{"compound": "trigonal Sn2TiSe6", "space_group": "P-3m1", "system": "substitutional Sb on the Sn site (Sb_Sn), 1-in-8 replacement", "method": "DFT-LDA", "remark": "doubtful", "net spin magnetisation per cell [μB]": 0.397, "largest atomic spin magnetic moment [μB]": 0.034}
{"compound": "GeSi6", "space_group": "Cm", "system": "neutral Ge vacancy (site 1 of 2), 42-atom cell, Si-rich", "method": "DFT (PBEsol)", "remark": "doubtful: it relaxed to a cell whose proportions differ from the given one's by over 8%", "E_f [eV]": 3.18}
{"compound": "trigonal PtSSe", "space_group": "P-3m1", "system": "sheet, 4-layer", "method": "revPBE", "ionization potential (IP) [eV]": 4.39}
{"compound": "monoclinic V2LiNaO6", "space_group": "C2/c", "method": "PET-OMat-S (machine-learned potential)", "cell volume per atom [Å³/atom]": 14.4, "experimental value": "volume = 13.27 Å³/atom (diffraction)"}